DFT results

Calculations on Ba4SbBiO (space group #107) with r2SCAN+rVV10 yield an atomic volume of 36.6 Å³ per atom. Calculations on molybdenum mononitride (space group #194) (-1.2% equibiaxial strain in (10-10)) with r2SCAN meta-GGA yield an atomic volume of 9.8 Å³ per atom. As measured, unstrained MoN (P63mc) has a volume of 10.01 Å³/atom (diffraction).